| Crystal | Symmetry | Case | Theory | Volume [Å³/atom] | experimental value |
|---|---|---|---|---|---|
| NiCuAl | P3m1 | - | PBEsol | 12 | - |
| orthorhombic perovskite potassium metaniobate | - | +1% biaxial strain in the (100) plane | PBEsol | 13 | unstrained KNbO3 (Amm2): volume 12.94 Å³/atom (diffraction) |
| Zn3HgTe4 | P-43m | P-43m order | MACE-MPA-0 (machine-learned potential) | 32 | - |
| ordered FeSe₀.₅Te₀.₅ | P6̄m2 | - | MACE-MPA-0 (machine-learned potential) | 17 | - |
| SnGeF8 | C2/m | - | MACE-MPA-0+D3(BJ) (machine-learned potential) | 14 | - |
| TiNbTa2Si8 | C222 | - | PBE | 15 | - |
| germanium ditelluride | P4₂/mnm | - | WC | 30 | - |
| InSr₂SbN₄ | C2/m | -0.75% biaxial strain in the (001) plane | PET-OMat-S (machine-learned potential) | 15 | - |
| ordered In₀.₅Al₀.₅N | P3m1 | +2.25% uniaxial strain along [1-100] | PBEsol | 13 | - |
| thortveitite-type magnesium diarsenate | - | -1.5% biaxial strain in the (010) plane | PET-OMat-S (machine-learned potential) | 12 | unstrained Mg2As2O7 (C2/m): volume 11.77 Å³/atom (diffraction) |
| Al₅InP₆ | P3m1 | - | PBEsol | 21 | - |
| h-ScN | P63/mmc | - | PET-MAD-S 1.6 (machine-learned potential) | 13 | ScN (Fm-3m): volume 10.94 Å³/atom (diffraction) |
| antifluorite disodium selenide | - | -2% uniaxial strain along [001] | PBEsol | 26 | unstrained Na2Se (Fm-3m): volume 26.31 Å³/atom (diffraction) |
| AuAg₃Cl₄ | P4̄3m | - | PBE | 28 | - |
| AlLiPF | P6₃mc | - | PBEsol | 13 | - |
| Mg4As2Se | P-6m2 | - | PET-OMat-S (machine-learned potential) | 28 | - |
| ordered Ga₀.₈₇₅Al₀.₁₂₅P₀.₃₇₅As₀.₆₂₅ | Cm | +1.5% uniaxial strain along [001] | PET-OMAD-S (machine-learned potential) | 22 | - |
| Ni₂PtPdCo₂ | P3m1 | -1.6% uniaxial strain along [0001] | SevenNet-0 (machine-learned potential) | 13 | - |
| Mg2YCP | P4mm | - | PET-OMAD-S (machine-learned potential) | 18 | - |
| Fe2PtNi | Pmmm | - | vdW-DF-cx | 12 | - |
| PdSb2 | C2/c | - | PBE | 27 | PdSb2 (Pa-3): volume 22.51 Å³/atom (diffraction) |
| VBrCl | Cm | - | PBE+D3(BJ) | 22 | - |
| Al₅In₂P₂As₅ | R3m | - | PBE | 24 | - |
| ordered BaZr₀.₅Ti₀.₅O₃ | Fm3̄m | -1.5% uniaxial strain along [110] | LDA | 13 | - |